PBE gives a two-dimensional (2D) nanosheet of FeCl<sub>2</sub> a WF of 5.46 eV.
HSE06@PBE predicts that BiSeBr in Pnma (-1.6% uniaxial strain along [100]) has a theoretical lowest direct bandgap of 2.335 eV. As measured, BiSeBr (Pnma) has a smallest direct gap of 1.54 eV (film, room-temperature photoluminescence peak).
PBE+D3(BJ) gives MoWS<sub>3</sub>Se in P3m1 an average volume per atom of 17.9 Å³ per atom.
PBEsol predicts that VGaMg<sub>2</sub>P<sub>4</sub> in I-4 (+2% biaxial strain in the (100) plane, other dimensions held) has an energy difference ΔE with respect to the unstrained lattice of 7.437 meV atom⁻¹ and an average in-plane normal stress (+ tensile, − compressive) of 2.637 GPa.
PW91 predicts that PtNi3Cu2Al4 in P3m1 (+0.5% biaxial strain in the (10-10) plane) has an average DOS within approximately ±0.2 eV of the Fermi level of 0.526 states/eV per atom, an energy difference ΔE with respect to the unstrained lattice of 0.550 meV atom⁻¹ and an average in-plane normal stress (+ tensile, − compressive) of 1.120 GPa.
LDA predicts that Ni<sub>2</sub>PtMn<sub>3</sub>Sb<sub>3</sub> in P3m1 has a magnetization M of 1.33 μ_B/atom.
PBEsol predicts that Sn<sub>4</sub>CuAuNi<sub>2</sub> in P2/m has a unit-cell edge length a of 5.164 Å, a lattice constant b of 4.055 Å, a c of 7.029 Å, a volumetric mass density of 9.621 g cm⁻³, a ⟨d<sub>NN</sub>⟩ of 2.571 Å and a lattice parameter β (conventional cell) of 90.14 °.
PBEsol gives Zr<sub>4</sub>CN<sub>3</sub> in Pm-3m (-1.5% biaxial strain in the (001) plane) a volumetric mass density of 7.404 g cm⁻³, a ⟨d<sub>NN</sub>⟩ of 2.257 Å, a minimum first-shell distance around N of 2.257 Å, a maximum first-shell N–neighbour separation r<sub>max</sub> of 2.305 Å and a (001) out-of-plane strain of 0.560 %.